First-principles data

Tl2ReCl6 (Fm-3m) | PBEsol+SOC (remark: not the ground state) | highest spin moment of any atom: 2.171 μ_B | maximum absolute m$_{orb}$ over all atomic sites: 0.066 μ_B
NdTeCl (P4/nmm), (001) facet, 8.0 Å slab | GGA-PBEsol | highest spin moment of any atom: 3.018 μ_B | D(E) averaged from about 0.2 eV below to about 0.2 eV above E$_F$: 1.296 states/eV per atom | spin polarization around the Fermi energy: 92.46 %
NdTe, (001) film, about 10 Å thick, with Mn for the outermost Nd | GGA-PBEsol | highest spin moment of any atom: 4.333 μ_B
PuGa$_3$ (P6$_3$/mmc), Pb on the Ga site (Pb$_\text{Ga}$), 1-in-18 replacement | GGA-PBEsol (remark: not the ground state; doubtful: the result may have an error that comes from the set-up or the analysis) | highest spin moment of any atom: 4.832 μ_B
NiTa2O6 (P42/mnm) | PBEsol+U | highest spin moment of any atom: 1.800 μ_B [expt.: ordered moment = 1.93 μB (for Ni, at 2 K, by neutron diffraction, on a powder)]
Nb$_2$MoSe$_4$Te$_2$ (P3m1) | HSE | highest spin moment of any atom: 0.726 μ_B
PrCrO$_4$ (I4$_1$/amd), (110) facet, 5.1 Å slab | r²SCAN | highest spin moment of any atom: 1.927 μ_B
InFeTa2O8 (Cm) | HSE | highest spin moment of any atom: 4.245 μ_B | median optical transition energy: 9.500 eV
Sc$_2$CoSnO$_6$ (R3), N on the O site (N$_\text{O}$) (site 1 of 2), 1-in-24 replacement | GGA-PBEsol | highest spin moment of any atom: 2.599 μ_B
NaSrCuF$_6$ (P312) | r²SCAN | highest spin moment of any atom: 1.242 μ_B
CuV$_2$F$_{12}$ (P$\bar{1}$) | r2SCAN+D3(BJ) | highest spin moment of any atom: 0.795 μ_B
CrPS3Te (C2/m), sheet, 1 layer | rVV10 | highest spin moment of any atom: 2.729 μ_B
La2MnNiO6 (P21/c), (010) surface, 5.4 Å film | r²SCAN | highest spin moment of any atom: 2.636 μ_B
UMo$_2$O$_6$ (C2/m) | r²SCAN | highest spin moment of any atom: 1.608 μ_B
Mg$_2$MnBr$_6$ (P$\bar{3}$1m) | HSE | highest spin moment of any atom: 4.559 μ_B
MgSc2MnO6 (R-3) | r²SCAN | highest spin moment of any atom: 2.631 μ_B